{"compound": "Nb3W", "space_group": "Fm-3m", "method": "r2SCAN+SOC", "volume per atom [A^3/atom]": 17.3}
{"compound": "NaBiOTe", "space_group": "P4/nmm", "method": "GGA-PBEsol", "volume per atom [A^3/atom]": 22.1}
{"compound": "Ba2MgAu", "space_group": "Amm2", "method": "MACE-MPA-0 (machine-learned potential)", "volume per atom [A^3/atom]": 38.0}
{"compound": "BeHgZnTe3", "space_group": "Imm2", "method": "GAM", "volume per atom [A^3/atom]": 31.0}
{"compound": "kesterite Cu2ZnGeS4", "space_group": "I-4", "system": "+3% biaxial strain in the (100) plane", "method": "HSE", "volume per atom [A^3/atom]": 19.4}
{"compound": "W2IrRu", "space_group": "P4/mmm", "method": "GGA-PBEsol", "volume per atom [A^3/atom]": 14.6}
{"compound": "Ti3CuN2", "space_group": "P6_3/mmc", "method": "r²SCAN", "volume per atom [A^3/atom]": 11.4}
{"compound": "WTi", "space_group": "Fd-3m", "method": "r2SCAN+SOC", "volume per atom [A^3/atom]": 16.0}
{"compound": "GeSi7", "space_group": "Pm", "method": "GFN1-xTB (tight binding)", "volume per atom [A^3/atom]": 22.3}
{"compound": "Ti2TaAl9", "space_group": "Fmmm", "method": "BEEF-vdW", "volume per atom [A^3/atom]": 15.9}
{"compound": "HfZrNb2Si2", "space_group": "I4mm", "method": "LDA", "volume per atom [A^3/atom]": 17.2}
{"compound": "Ga2TaAsO8", "space_group": "Cmmm", "system": "-3.6% biaxial strain in the (010) plane", "method": "r2SCAN+D3(BJ)-ATM+SOC", "volume per atom [A^3/atom]": 9.6}
{"compound": "PdTe2", "space_group": "P-3m1", "system": "-1.5% uniaxial strain along [0001]", "method": "GGA-PBEsol", "volume per atom [A^3/atom]": 23.7, "experiment": "unstrained PdTe2 (P-3m1): volume = 23.90 Å³/atom (113 K, diffraction)"}
{"compound": "Ta2CSb", "space_group": "P6_3/mmc", "method": "LDA", "volume per atom [A^3/atom]": 15.3}
{"compound": "MgSn2S2Se", "space_group": "Immm", "method": "AM05", "volume per atom [A^3/atom]": 22.9}
{"compound": "Ba2ZnO3", "space_group": "Immm", "method": "GGA-PBEsol", "volume per atom [A^3/atom]": 16.8, "experiment": "Ba2ZnO3 (C2/c): volume = 17.36 Å³/atom (diffraction)"}
{"compound": "Pb6S5Se", "space_group": "C2/m", "method": "LDA", "volume per atom [A^3/atom]": 24.9}
{"compound": "Sr4ZrPb3O12", "space_group": "P-1", "method": "r2SCAN+SOC", "volume per atom [A^3/atom]": 14.5}
{"compound": "YRuCoB2", "space_group": "I-4m2", "method": "r²SCAN", "volume per atom [A^3/atom]": 13.1}
{"compound": "GaAsO4", "space_group": "F-43m", "method": "r²SCAN", "volume per atom [A^3/atom]": 21.1, "experiment": "GaAsO4 (P3121): volume = 13.63 Å³/atom (293 K, diffraction)"}
{"compound": "LiFeF4", "space_group": "Cmmm", "system": "+1.6% uniaxial strain along [100]", "method": "GGA-PBEsol", "volume per atom [A^3/atom]": 11.0}
{"compound": "PdSe2", "space_group": "Pbca", "system": "-2% uniaxial strain along [100]", "method": "GGA-PBEsol", "volume per atom [A^3/atom]": 19.3, "experiment": "unstrained PdSe2 (Pbca): volume = 21.20 Å³/atom (diffraction)"}
{"compound": "La6N4SO", "space_group": "C2/m", "method": "HSE", "volume per atom [A^3/atom]": 19.3}
{"compound": "NiWP2", "space_group": "P6_3/mmc", "method": "r2SCAN+rVV10", "volume per atom [A^3/atom]": 13.3}
{"compound": "PbS2", "space_group": "I4/mcm", "system": "+3.6% uniaxial strain along [100]", "method": "r²SCAN", "volume per atom [A^3/atom]": 24.0}
{"compound": "VP4", "space_group": "C2/c", "system": "-0.8% biaxial strain in the (100) plane", "method": "GGA-PBEsol", "volume per atom [A^3/atom]": 15.1}
{"compound": "CdMgS2", "space_group": "Pmn2_1", "system": "+2.4% uniaxial strain along [001]", "method": "optB88-vdW", "volume per atom [A^3/atom]": 24.3}
{"compound": "BaSrOsH6", "space_group": "F-43m", "method": "r2SCAN+D3(BJ)-ATM", "volume per atom [A^3/atom]": 13.3}
{"compound": "ε1-Cu3Ge", "space_group": "Pmmn", "method": "vdW-DF3-opt1", "volume per atom [A^3/atom]": 12.3}
{"compound": "CaZrN2", "space_group": "R-3m", "system": "at 4 GPa", "method": "TM", "volume per atom [A^3/atom]": 13.0}
{"compound": "CdInPTe", "space_group": "R3m", "method": "LDA", "volume per atom [A^3/atom]": 28.5}
{"compound": "KRbLaBiSe4", "space_group": "P2/m", "method": "MS-B86bl", "volume per atom [A^3/atom]": 33.7}